At the HSE06 level, CsTlZn2Sb2 in No. 164 shows a calculated smallest direct gap of 0.783 eV.
According to WC, PuGa in No. 123 (remark: not the ground state) has a magnetic moment of 2.64 μB/atom.
At the PBEsol level, In5GaN5As in No. 8 (+2% (001) biaxial strain) shows a volume of 16.7 Å³/atom.
At the PET-OMAD-S (machine-learned potential) level, ordered YSc0.5Ga0.5N2 in No. 65 shows a formation energy of -1.36 eV/atom.
According to r2SCAN, PbZn4Te5 in I4/mmm has a reflectance at 589 nm of 48.33 %, a refractive index at 589 nm of 4.453, an extinction coefficient at 589 nm of 2.176, a refractive index at 193 nm of 1.177 and an extinction coefficient at 193 nm of 1.706.
According to TASK, MnAlBSnO6 in No. 146 has a largest spin moment on one atom of 4.588 μB.
According to PET-OMat-S (machine-learned potential), In2S3 in R-3c (+0.75% uniaxial strain along [0001]) has an energy relative to the unstrained cell of 0.300 meV/atom and a uniaxial stress, positive in tension of 0.570 GPa.
At the MS2 level, Pt2Ge in P63/mmc shows a density of states within about 0.2 eV of the Fermi level of 0.457 states/eV per atom.
At the HSE06+D3(BJ) level, C10Br8N2 in P21/c (at 2 GPa) (remark: doubtful) shows a hole mass (harmonic mean over directions) of 2.269 m_e.
At the r2SCAN level, Sr2GeO2S2 in No. 12 shows a density of 4.412 g/cm³, a mean distance to the nearest neighbour of 2.197 Å, a lattice constant a of 11.52 Å, a lattice constant b of 3.757 Å, a lattice constant c of 6.926 Å and a β of the conventional cell of 120.2 °.
According to PBEsol, In5AlAs2P4 in No. 1 ((010) biaxial strain, ε_∥ = +1%, ε_⊥ = 0) has a hole mass (harmonic mean over directions) of 0.135 m_e, an energy relative to the unstrained cell of 1.942 meV/atom and a mean in-plane stress, positive in tension of 1.460 GPa.
At the r2SCAN level, ordered CuBS1.5Se0.5 in No. 5 (C2 site ordering, fraction of unlike pairs = 42%) shows a volume of 14.7 Å³/atom.
According to r2SCAN, VCrGaC in P3m1 (P3m1 order with 33% unlike pairs) has a density of states within about 0.4 eV of the Fermi level of 0.719 states/eV per atom and an energy relative to the P63mc order of 1.136 meV/atom.
According to HSE06, CsTaCl3 in No. 194 (remark: doubtful: the k-mesh, or the interpolation on it, may be too coarse) has a density of states within about 0.2 eV of the Fermi level of 0.088 states/eV per atom.
At the PBEsol level, Ni2Pd4Ge3 in Amm2 (-1% biaxial strain in the (001) plane) shows a volume of 13.7 Å³/atom.
At the r2SCAN level, cubic Laves phase HfNi2 shows a Poisson's ratio (Hill average) of 0.291, a longitudinal speed of sound in a polycrystal of 5.133 km/s, a transverse speed of sound in a polycrystal of 2.786 km/s and an elastic Debye temperature of 388.9 K.
At the r²SCAN+D4 level, CS14 in No. 166 (P = 3 GPa) shows a volume of 21.9 Å³/atom. Experiment gives CS14 (R-3m) at ambient pressure a volume of 25.30 Å³/atom (diffraction).
At the r2SCAN level, ZrRh in No. 65 shows a formation energy of -0.82 eV/atom.
According to HSE06, Hf2TlC MAX phase (uniaxially strained by +1.5% along [0001]) has a calculated band gap of 0.00 eV.
At the PET-OMat-S (machine-learned potential) level, Y2MnPt9 in No. 139 (remark: not the ground state) shows an elastic constant C44 of 18.87 GPa, a Poisson's ratio (Hill average) of 0.403, a longitudinal speed of sound in a polycrystal of 3.547 km/s, a transverse speed of sound in a polycrystal of 1.430 km/s and an elastic Debye temperature of 188.3 K.
At the rVV10 level, C6H6Br2As2O in No. 2 shows a formation energy of -0.06 eV/atom.
According to PBEsol+D3, C7H9NO2S in No. 1 (P = 2 GPa) has an electron effective mass of 2.10 m_e.
At the HSE12 level, Rb2LiAlH6 in No. 225 shows a calculated band gap of 3.63 eV.
At the DD-RSH-CAM level, PtSeO4 in Cmcm (at 7.5 GPa) (remark: doubtful: the step to a band edge, which was taken from another method's bands, may not hold here) shows a calculated band gap of 2.23 eV.